Simulation summary

We ran PBE+D3 on LaGaO3 [Imma] (+1.5% uniaxial strain along [001]) and found that its E_strain is 2.114 meV per atom and its applied uniaxial stress (σ > 0 for tension) is 3.753 GPa.

When the magnesium zinc sulfide MgZn2S3 [P3m1, No. 156] is calculated with rSCAN, the volume per atom is 20 Å3/atom.

We ran PBEsol on NbVCSi [R3m, No. 160] and found that its electronic density of states near the Fermi level (within about 0.2 eV) is 0.896 states/eV per atom and its mean Fermi velocity ⟨v_F⟩ is 3.495 10⁵ m/s.

When AgHP2O6 [R32, No. 155] is calculated with PBEsol, the volume per atom is 8 Å3/atom.

When the potassium scandium titanium oxide KScTi2O6 [Amm2, No. 38] (in the KScZr2O6 lattice) is calculated with LAK, the harmonic mean of the directional hole effective masses is 1.858 m_e.

We ran PBE on CuBS2 [R3m] and found that its density ρ is 3.877 g/cc, its avg. NN distance r_NN is 1.978 angstrom, its unit-cell parameter a is 3.419 angstrom, its cell length c is 17.57 angstrom and its mean bond length between the Cu site and its 4 nearest neighbours is 2.230 angstrom.

When the hafnium tin sulfide HfSnS4 [P-3m1, No. 164] (+1.2% equibiaxial strain in (0001)) is calculated with PBE+D3(BJ), the lattice strain perpendicular to the (0001) planes is -0.682 %.

When the sodium iron oxide Na2FeO4 [Cmcm, No. 63] (-0.8% equibiaxial strain in (001)) is calculated with PBE, the net magnetization is 0.3 Bohr magnetons per atom.

When the strontium tin hafnium oxide Sr2SnHfO6 [P4/mmm, No. 123] is calculated with PW91, the E_f is -2.9 eV atom⁻¹.

We ran MACE-MPA-0 (machine-learned potential) on the gadolinium cobalt boride GdCo4B4 [P4_2/nmc, No. 137] and found that its volume per atom is 10 Å3/atom.

When cubic Cs3Sb [Fm-3m, No. 225] (-2.4% axial strain in the [110] direction) is calculated with PBE, the calculated band gap E_g is 0.8 eV. Measurements on unstrained Cs3Sb (DO3, Fm-3m) find a band gap of 1.6 eV.

When CuScO2 [P63/mmc] (on the lattice of CuGaO2) is calculated with r²SCAN (remark: without LO-TO splitting), the top zone-centre optical mode is 846 cm⁻¹.

We ran PBEsol on V3P2Se3 [P-62m, No. 189] and found that its net magnetization is 0.3 Bohr magnetons per atom.

When the silver zinc silicide Ag6ZnSi [Pmm2, No. 25] is calculated with PBE, the lowest optical-branch frequency at the BZ center (negative for an imaginary mode) is 51.46 cm⁻¹.

We ran r²SCAN on the lithium tantalum niobium sulfide Li2TaNbS6 [R3, No. 146] (+2% equibiaxial strain in (0001)) and found that its CBM effective mass is 0.53 m_e.

When CdZnSSe [Pmm2] (+2% biaxial strain in the (010) plane) is calculated with PBE, the lowest optical-branch frequency at the BZ center (negative for an imaginary mode) is 59.01 cm⁻¹.

When EuPdSi3 [Cmmm] is calculated with PBE+U, the largest on-site spin moment is 6.680 μB.

When MgAg6Cl8 [Fm-3m] (+1.6% biaxial strain in the (110) plane, other dimensions held) is calculated with PBEsol, the avg. NN distance r_NN is 2.635 angstrom, the minimum first-shell distance around Cl is 2.526 angstrom and the maximum first-shell bond length around chlorine is 2.795 angstrom.

When the magnesium mercury tungsten oxide MgHgW2O8 [P2, No. 3] is calculated with PBE, the E_f is -2.0 eV atom⁻¹.

We ran PET-OMAD-S (machine-learned potential) on the tantalum hafnium carbide Ta2HfC3 [Immm, No. 71] and found that its volume per atom is 11 Å3/atom.

We ran PBE on Sc6Mn6OsGa16 intermetallic [Immm, No. 71] and found that its volume per atom is 17 Å3/atom.

When Sc2GaAl3N6 [P-1] is calculated with LAK, the harmonic mean of the directional hole effective masses is 0.409 m_e.

We ran PBE on a nanosheet of WSSe (-1.5% in-plane biaxial strain) and found that its E_strain is 7.030 meV per atom and its mean in-plane 2D stress (positive = tensile) is -2.486 N/m.

We ran PBEsol on the indium aluminum oxide InAlO3 [R32, No. 155] (+0.75% axial strain in the [0001] direction) and found that its volume per atom is 11 Å3/atom.

We ran PBE on AlB2-type ZrB2 (+3.6% axial strain in the [11-20] direction) and found that its cell length c is 3.512 angstrom, its density ρ is 5.923 g/cc, its avg. NN distance r_NN is 2.059 angstrom, its minimum first-shell distance around Zr is 2.539 angstrom, its maximum first-shell bond length around zirconium is 2.571 angstrom and its average transverse strain is -0.527 %. Experiment gives unstrained ZrB2 (AlB2 type, P6/mmm) a density of 6.17 g/cm³. Experiment gives unstrained ZrB2 (P6/mmm) a = 3.167, c = 3.529 Å.

When the lithium barium arsenide LiBaAs [P-6m2, No. 187] (-1.2% equibiaxial strain in (0001)) is calculated with GW (G0W0@PBEsol), the calculated band gap E_g is 1.1 eV.

We ran LAK on 3C-SiC [F-43m, No. 216] (P = 7.5 GPa) and found that its volume per atom is 10 Å3/atom. Experiment gives SiC (F-43m) at ambient pressure a volume of 10.35 Å³/atom (diffraction).

When the manganese iron gallium oxide MnFeGa4O8 [F-43m, No. 216] (P = 9 GPa) is calculated with revTPSS (remark: doubtful), the electronic density of states near the Fermi level (within about 0.4 eV) is 0.657 states/eV per atom.

When Mo2SSe2Te [Pm, No. 6] (-3% axial strain in the [010] direction) is calculated with PET-OMat-S+D3(BJ) (machine-learned potential), the volume per atom is 20 Å3/atom.

When ordered Ga0.5Al0.5P [Cm, No. 8] (-2.25% axial strain in the [010] direction) is calculated with SevenNet-0 (machine-learned potential), the E_strain is 2.692 meV per atom and the applied uniaxial stress (σ > 0 for tension) is -1.866 GPa.

We ran PBE+D3(BJ) on Ga2AlPAs2 [I-4m2] and found that its harmonic mean of the directional hole effective masses is 0.175 m_e.

When Pt3S2Se4 [P-3m1, No. 164] (+1.5% axial strain in the [11-20] direction) is calculated with PBE+D3(BJ) (remark: doubtful), the electronic density of states near the Fermi level (within about 0.2 eV) is 0.183 states/eV per atom.